DFT results

HgHfF₆ in Fm3̄m was studied in PET-MAD-S 1.6 (machine-learned potential), where its average volume per atom equals 19.7 Å3/atom.
Within PET-OMAD-S+D3(BJ) (machine-learned potential), In3Ga3P5Bi in Cm is found to have an average volume per atom of 23.6 Å3/atom.
Within hybrid DFT (HSE06), CdO in R3m is found to have an average volume per atom of 16.3 Å3/atom. In the lab, CdO (Fm-3m) shows a volume of 12.94 Å³/atom (diffraction).
Ca₆SSe₃Te₂ in C2/m was studied in DFT-PBEsol, where its average volume per atom equals 26.7 Å3/atom.
Within EAM (force field), PtNi₂ in Cmcm is found to have an average volume per atom of 11.8 Å3/atom.
Cs₂SnF₆ in P3̄m1 was studied in revPBE0+SOC, where its average volume per atom equals 21.9 Å3/atom.
cubic BaOsO₃ (P = 12 GPa) was studied in CHGNet 0.3.0 (machine-learned potential), where its average volume per atom equals 12.7 Å3/atom.
NaSbTi₂O₆ in C2/m was studied in r2SCAN+D3(BJ)-ATM, where its average volume per atom equals 14.5 Å3/atom.
Within DFT-PBEsol, tetragonal perovskite KNbO₃ is found to have an average volume per atom of 12.8 Å3/atom. In experiments on it, the volume is 12.98 Å³/atom (diffraction).
LaY₃Sb₂Se₂ in Pm (-1% equibiaxial strain in (100)) was studied in PET-OMAD-S (machine-learned potential), where its average volume per atom equals 26.8 Å3/atom.
Within DFT (r2SCAN), ZrAl2Mn3 in P4/mmm is found to have an average volume per atom of 15.7 Å3/atom.
Within SevenNet-l3i5 (machine-learned potential), Rb₂Ag₂ThO₄ in C2/m is found to have an average volume per atom of 20.3 Å3/atom.
K₂CuI in Cmcm was studied in DFT-PBEsol, where its average volume per atom equals 38.2 Å3/atom.
Within hybrid DFT (HSE06), OsPdAs in F4̄3m is found to have an average volume per atom of 15.7 Å3/atom.
LaO₂ in P1̄ was studied in PET-MAD-S 1.6 (machine-learned potential), where its average volume per atom equals 15.8 Å3/atom.
Y₂C₃N₆ in C2/m (-1.2% equibiaxial strain in (001)) was studied in LC-ωPBE, where its average volume per atom equals 12.4 Å3/atom.